r²SCAN gives ZnSb2O4 (P42/mbc) a calculated E_gap of 3.05 eV.
HSE predicts that Cs2Pt3Se4 (Fmmm) has a calculated E_gap of 2.16 eV.
HSE predicts that Ba4SrAu2O8 (I4/mmm) has a calculated E_gap of 2.79 eV.
In experiments on BaTeO3 (P21/m), the band gap is 3.7 eV (powder, diffuse reflectance). HSE gives barium tellurite (P21/m) a calculated E_gap of 3.89 eV.